r²SCAN run on NbW (Cmmm) finished: phonon-limited resistivity at 300 K = 5 μΩ cm
GGA-PBEsol run on AsGeLa₂Pd₂ (P6̄m2), at p = 2 GPa finished: calculated band gap = 0.0 eV
GGA-PBEsol run on CdLaLuO₆Si (R3) finished: elastic constant C13 = 88.27 GPa, elastic constant C33 = 239.5 GPa, elastic constant C44 = 45.75 GPa, Poisson's ratio (Hill average) = 0.335, longitudinal speed of sound in a polycrystal = 5.491 km/s, transverse speed of sound in a polycrystal = 2.736 km/s
rMS-RPBEl run on O₄VZn₂ (C2/m) finished: largest spin moment on one atom = 1.029 μB
QSGW run on CsLi2P (R-3m) finished: calculated band gap = 2.1 eV
LDA run on CdPt₅Sb (P4/mmm) finished: formation energy = -0.2 eV per atom
GGA-PBEsol run on aluminium oxide (P6₃/mmc), at p = 12 GPa finished: volume = 9 Å³ per atom; vs experiment: Al2O3 (R-3c) at ambient pressure: volume 8.50 Å³/atom (diffraction)
HSE run on Co₂HfSi₂ (I4/mmm), ε_biax = +1.5% in the (100) plane finished: density of states within about 0.2 eV of the Fermi level = 0.290 states/eV per atom, energy relative to the unstrained cell = 6.780 meV/atom, mean in-plane stress, positive in tension = 5.612 GPa
optB88-vdW run on HgRbS₂Tl (P2/c) finished: volume = 33 Å³ per atom
GGA-PBEsol run on Li₉NS₃ (Pm3̄m) finished: volume = 12 Å³ per atom
PET-MAD-S 1.6 (machine-learned potential) run on Fr2ZnF5 (P4/mmm), +1% uniaxial strain along [110] (remark: without LO-TO splitting) finished: highest zone-center phonon = 371 cm⁻¹
GGA-PBEsol run on AgI₄In (I4̄) finished: volume = 40 Å³ per atom
r²SCAN run on Ge₂S₃ (R3̄), [0001] axis strained uniaxially by -2% finished: calculated band gap = 0.4 eV
GGA-PBEsol run on HgRhZr₂ (P4/mmm) (remark: doubtful: the cell is unstable against strain in DFT) finished: elastic constant C11 = 110.4 GPa, elastic constant C12 = 140.2 GPa, elastic constant C13 = 142.3 GPa, elastic constant C33 = 158.1 GPa, elastic constant C44 = 25.32 GPa
GGA-PBEsol run on HfVW (P4/nmm) finished: phonon-limited resistivity at 300 K = 39 μΩ cm
GGA-PBEsol run on wurtzite indium(III) arsenide, +1.6% [0001] uniaxial strain, lateral dimensions fixed finished: energy relative to the unstrained cell = 2.390 meV/atom, uniaxial stress, positive in tension = 1.679 GPa
HSE run on Mo₃Ta₄ (R3̄m) finished: density of states within about 0.2 eV of the Fermi level = 0.661 states/eV per atom
HSE run on AgAlAuInS₂Se₂ (C2) finished: mean distance from Au to its 2 nearest neighbours = 2.391 Å, mean distance from Ag to its 2 nearest neighbours = 2.582 Å
MS1 run on La2GaZn2Ge (P-6m2) finished: density of states within about 0.2 eV of the Fermi level = 0.947 states/eV per atom
optB88-vdW run on Hf₂Mn₆Ta₃Zr (Cmmm) finished: magnetic moment = 0.1 μB per atom
PET-OMat-S (machine-learned potential) run on ordered Ga₀.₂₅Al₀.₇₅P₀.₇₅Sb₀.₂₅ (Cm) finished: lowest optical phonon at the zone centre (negative if imaginary) = 59.41 cm⁻¹
LDA run on Zn4SSeTe2 (I-42m) finished: bulk modulus = 65 GPa
r2SCAN+SOC run on Co₂FeZn (P4/mmm) finished: magnetic moment = 1.5 μB per atom
GGA-PBEsol run on BaRu2Sb2 (I4/mmm) finished: formation energy = -0.4 eV per atom